DFT results

TaVP in Pnma / r2SCAN / formation energy -0.9 eV per atom
Ca2SiB2O7 in P-421m / r²SCANh / formation energy -3.1 eV per atom
BiSb2Se3 in No. 164 / r²SCAN+rVV10 / formation energy -0.3 eV per atom
Hf5N4 in P-3m1 / r2SCAN / formation energy -1.8 eV per atom
ThMnCo4 in Cmmm / r2SCAN / formation energy -0.1 eV per atom
ZnTe in No. 216 / r²SCAN+rVV10 / formation energy -0.5 eV per atom; vs experimental value: formation enthalpy = -120 kJ/mol, or -0.61 eV/atom (298 K, thermochemical tables)
orthorhombic Ba2In2O5 / r²SCANh / formation energy -2.3 eV per atom
CsInI2 in No. 166 / r²SCAN+rVV10 / formation energy -1.1 eV per atom